DFT results

- β-cuprous mercuric iodide (I4̄2m), +1.5% uniaxial strain along [001]: GFN1-xTB (tight binding) calculated E_g 2.8 eV; vs lab value: Cu2HgI4 (I-42m): band gap 1.96 eV (film, optical measurement)
- NaCu₃SSe (P3m1): PBEsol calculated E_g 0.6 eV
- tetragonal zirconium oxide sulfide (P4/nmm): HSE06 calculated E_g 1.6 eV
- dicalcium cuprate (Ca₂CuO₃) (Immm): mTASK calculated E_g 0.0 eV; vs lab value: band gap 1.7 eV (electron spectroscopy)
- MgCdZn3S5 (R3m), +1% uniaxial strain along [1-100]: HSE06 calculated E_g 2.9 eV
- Cu₂ZnSnS₃Se (P1), +2% uniaxial strain along [010], other dimensions held: r²SCANh calculated E_g 1.0 eV
- cristobalite-type BPO4 (I-4), at 4 GPa: HSE06 calculated E_g 9.7 eV
- KSbS2 (C2/c), -0.75% uniaxial strain along [010]: HSE06 calculated E_g 2.3 eV; vs lab value: unstrained KSbS2 (C2/c): band gap 1.67 eV (polycrystal, 300 K, database entry flagged as not calculated)
- Lu₂ZrRh (P4/mmm), on the lattice of Hf2ZrRh: r²SCAN calculated E_g 0.0 eV
- In₄P₂BiSb (P4̄m2): HISS calculated E_g 0.2 eV
- CaMgAg₂ (C2/m): SG4 calculated E_g 0.0 eV
- Ba₃NiO₄ (I4/mmm), on the lattice of Ba3PtO4: GW (G₀W₀@r²SCAN) calculated E_g 2.7 eV
- Ba₂SrCa (P4mm): AM05 calculated E_g 0.0 eV
- Cd2ScZn (F-43m): WC calculated E_g 0.0 eV
- VCo3Al2 (P4/mmm), +2.4% uniaxial strain along [001]: PBEsol calculated E_g 0.0 eV
- silicon monotelluride (SiTe) (Cmc2₁): SG4 calculated E_g 0.3 eV; vs lab value: SiTe (amorphous): optical gap 1.24 eV (mobility edge to mobility edge transition, pump-probe reflectivity)
- CdPO2Cl (P21/m): r²SCAN+D4 calculated E_g 2.4 eV
- AlNiP (I4/mmm): MVS calculated E_g 0.0 eV
- La₂Ni₈SiGe (Immm): HISS calculated E_g 0.0 eV
- Co₃Ga (I4/mmm): PBEsol+DMFT calculated E_g 0.0 eV
- MnNiPdO₆ (P312): B3LYP calculated E_g 2.7 eV
- Ta₂Se (P4/nmm), -2.4% uniaxial strain along [110]: HSE06+D3(BJ) calculated E_g 0.0 eV; vs lab value: unstrained Ta2Se (P4/nmm): band gap 0 eV (a metal, no gap)
- SrO₃ (Aea2), +4.5% shear strain between [100] and [010]: WC calculated E_g 2.1 eV
- Ti₄PtS₅Se₅ (P3m1): MN15-L calculated E_g 0.0 eV
- Ga₂Se₂Te (I4₁md), +4.5% biaxial strain in the (100) plane: MS1 calculated E_g 1.6 eV
- GaAlN₂ (P4̄m2), at 5 GPa: r²SCAN calculated E_g 3.4 eV
- Pt2CdAl (P4/mmm), on the lattice of Pt2CdZn: HSE06 calculated E_g 0.0 eV
- Y₂RhGe (Amm2): PBEsol+DMFT calculated E_g 0.0 eV
- PtCu₃ (Pm3̄m): HSE12 calculated E_g 0.0 eV; vs lab value: band gap 0 eV (ordered L1_2, metallic, no gap)
- CuPSe (Pmn21): vdW-DF2 calculated E_g 0.0 eV
- thallium arsenic selenide (Tl₃AsSe₃) (R3m): HSE03 calculated E_g 1.3 eV; vs lab value: band gap 1.3 eV
- ZrTe₂Cl₂ (C2/m): vdW-DF3-opt1 calculated E_g 0.0 eV